Calculated properties

Formula; Space group; Case; experimental value; Theory; Remark; Result
L12 Cu3Pd; -; (111) biaxial strain, ε = +1%; unstrained Cu3Pd (Pm-3m): volume = 12.56 Å³/atom (diffraction); r²SCAN; -; volume 12.5 Å³/atom
InSc2YN4; P2/m; -0.5% uniaxial strain parallel to [001]; -; r²SCAN; -; computed smallest direct gap 1.214 eV
Ga2Zn2C3; R3m; -; -; optB88-vdW; -; computed band gap 0.00 eV
Cu5Mg2; I4/mmm; (001) biaxial strain, ε = +3%; -; r2SCAN+D4; -; density of states within about 0.2 eV of the Fermi level 0.324 states/eV per atom
PtTe2; P-3m1; -; volume = 24.43 Å³/atom (diffraction); r2SCAN+rVV10; -; volume 25.1 Å³/atom
Al3AsSb2; P3m1; -; -; GW (G0W0@PBE); -; computed smallest direct gap 0.917 eV
Ga2In6Te3Se5; Pm; (001) biaxial strain, ε = -1%; -; PBE+D3(BJ); -; volume 30.0 Å³/atom
zincblende InP; F-43m; -2.25% uniaxial strain parallel to [110]; -; GGA-PBEsol; -; lowest optical phonon at the zone centre (negative if imaginary) 296.4 cm⁻¹
Mn3Ir; P63/mmc; +1.5% uniaxial strain along [1-100]; -; WC; -; density of states within about 0.2 eV of the Fermi level 1.096 states/eV per atom
AlYN2; P3m1; -; -; GGA-PBE; -; volume 14.4 Å³/atom
ordered PtGe0.5Si0.5; Pmc2_1; -; -; PET-OMAD-S (machine-learned potential); without LO-TO splitting; top optical phonon 381 cm-1
Zn2Hg2Se3Te; Pm; +1.2% uniaxial strain along [100]; -; r²SCAN; -; computed band gap 0.00 eV
GeZrSi2O8; I-4m2; -; -; GGA-PBEsol; -; mean electron mass 0.38 m_e
rocksalt KI; -; -; band gap = 6.2 eV (B1 (NaCl-type)); PW91; -; computed band gap 3.87 eV
2H-SiC; P63mc; +0.75% biaxial strain in the (10-10) plane; -; GFN1-xTB (tight binding); -; "energy relative to the unstrained cell 1.802 meV/atom; mean in-plane stress, positive in tension 3.377 GPa"
TaN; P-62m; -; volume = 11.34 Å³/atom (diffraction); PET-OMat-S (machine-learned potential); -; volume 11.6 Å³/atom
SnGe2O6; C222; -; -; GGA-PBE; -; energy of formation -1.42 eV/atom
V6CN2; P312; -; -; GGA-PBEsol; -; volume 10.4 Å³/atom
L10 NiCo; P4/mmm; -; Co0.5Ni0.5 (alloy, fcc, Fm-3m): saturation moment per atom = 1.173 μB (298 K); GGA-PBEsol; -; net moment 1.20 μB/atom
In3GaTeSe3; Pm; -; -; PBE+D3(BJ); -; volume 29.4 Å³/atom
beta-PdCu; -; (001) biaxial strain, ε = +2%; -; AM05; doubtful; density of states within about 0.2 eV of the Fermi level 0.671 states/eV per atom
Pb2SnTiO6; Pmm2; -; -; GGA-PBE; doubtful: it includes the strain energy of another functional's geometry; energy of formation -1.75 eV/atom
HfAl2CaO6; Imm2; +2.4% uniaxial strain parallel to [100]; -; GGA-PBEsol; -; mean electron mass 1.06 m_e
PdK2O2; Immm; -; -; PBEsol+U; -; volume 16.8 Å³/atom
GaInS3; R3c; -; -; r²SCAN; -; volume 20.2 Å³/atom
Hg8SeS4Te3; Cmm2; on the lattice of In8SeS4Te3; -; GGA-PBEsol; -; "mean distance to the nearest neighbour 2.731 Å; mean distance from the Hg site to its first shell of neighbours 3.407 Å"
W2VGe3Si3; I4mm; -; -; GGA-PBEsol; -; computed band gap 0.00 eV
Co5Ge3C; P6_3/mcm; -; -; GGA-PBE; -; volume 11.4 Å³/atom
LuNaS2; R-3m; -; -; GGA-PBEsol; -; hole mass (harmonic mean over directions) 0.477 m_e
AlIn2AsSb2; P3m1; -; -; PET-OMat-S (machine-learned potential); -; volume 32.0 Å³/atom
BiAlO2Te; I4mm; -; -; MACE-MPA-0 (machine-learned potential); -; volume 18.7 Å³/atom
GaIn2PAs2; Immm; at 1 GPa; -; GGA-PBEsol; -; "longest distance from In to its first shell of neighbours 2.852 Å; change in volume -1.239 %"